DFT results

crystal  symmetry  system  theory  mean atomic volume [Å3/atom]  measured
Heusler MnCo2Si  Fm-3m  -  DFT-LDA  10.5  volume = 11.09 Å³/atom (diffraction)
HfVO4  I41md  -  r²SCAN  11.2  -
Sc4PdAg  Cmmm  -  GGA-PBEsol  20.4  -
Cu3AuSn2  P-3m1  -  HISS  16.7  -
SrZnO2  Pnma  at 12 GPa  HSE  12.2  SrZnO2 (Pnma) at ambient pressure: volume = 13.90 Å³/atom (diffraction)
CaY2Te3  P-3m1  -  SevenNet-l3i5 (machine-learned potential)  30.6  -
SiSe2  P21/c  -  SCAN+rVV10  26.6  SiSe2 (Ibam): volume = 28.28 Å³/atom (diffraction)
PtAsTe  Pmn21  -  GGA-PBEsol  21.9  -
1T-TaSe2  P-3m1  +2% uniaxial strain along [1-100]  r2SCAN+D3(BJ)  22.2  unstrained TaSe2 (P63/mmc): volume = 21.58 Å³/atom (diffraction)
V3Ni  Pm-3n  -  GGA-PBEsol  12.2  -
Sc3GaN  Pm-3m  -  r²SCAN  16.7  -
beta-cristobalite SiO2  I-42d  +0.8% biaxial strain in the (001) plane  GGA-PBEsol  15.4  unstrained SiO2 (P3121): volume = 12.58 Å³/atom (diffraction)